DFT results

Q: What does DFT-LDA give for PbSnSSe [P4/mmm] (uniaxial strain ε = +1% along [110])?
A: The min. optical phonon freq. at Γ (imag. as negative) is -95.24 cm⁻¹.

Q: What does PET-OMat-S (machine-learned potential) give for IrCu [P-6m2] (remark: without LO-TO splitting)?
A: The highest Γ-point phonon frequency is 233 cm⁻¹.

Task: estimate the r2SCAN+SOC result for SnSi2CGe2 [P3m1] (-1% biaxial strain parallel to (0001)).
Answer: energy relative to the unstrained structure 2.837 meV per atom and direction-averaged in-plane stress σip (positive for tension) -2.377 GPa

Task: estimate the MACE-MPA-0 (machine-learned potential) result for Mn6CuAl [P4/mmm] (remark: without LO-TO splitting).
Answer: highest Γ-point phonon frequency 275 cm⁻¹

Q: What does DFT (PBE) give for MgInAlO4 [R3m]?
A: The cell volume per atom is 11.7 Å^3/atom.

Q: What does r2SCAN meta-GGA give for rock-salt KBr [Fm-3m]?
A: The cell volume per atom is 36.1 Å^3/atom.
When it is measured, the volume is 35.94 Å³/atom (diffraction).

Q: What does DFT (PBEsol) give for CoCu2 [P-3m1] (remark: without LO-TO splitting)?
A: The highest Γ-point phonon frequency is 255 cm⁻¹.

Q: What does AM05 give for wurtzite aluminum nitride [P63mc] ((0001)-plane biaxial strain: -2.4%, cell clamped out of plane) (remark: without LO-TO splitting)?
A: The highest Γ-point phonon frequency is 757 cm⁻¹.
In experiments on AlN (F-43m), the highest zone-centre phonon is 646 cm⁻¹ (film, infrared spectroscopic ellipsometry).

Q: What does DFT (PBE) give for TiVCrN3 [P3m1] (lattice fixed to that of TiVMoN3)?
A: The avg. NN distance rNN is 2.100 Å and the average Cr-site bond length (6 nearest neighbors) is 2.105 Å.

Q: What does PW91 give for a 2D sheet of Sb4S3SeTe2 (uniaxially strained by +4% along a shortest lattice vector)?
A: The calculated minimum direct energy gap is 0.851 eV.

Q: What does SevenNet-0 (machine-learned potential) give for Ga5AlAs6 [Cm] (uniaxial strain ε = +1.6% along [001])?
A: The energy relative to the unstrained structure is 1.406 meV per atom and the applied uniaxial stress (σ > 0 for tension) is 1.189 GPa.

Task: estimate the DFT (PBEsol) result for Li4Au2AgAl [R-3m].
Answer: a 4.324 Å, lattice constant c 21.21 Å, crystallographic density Dx 8.072 g/cm³ and avg. NN distance rNN 2.602 Å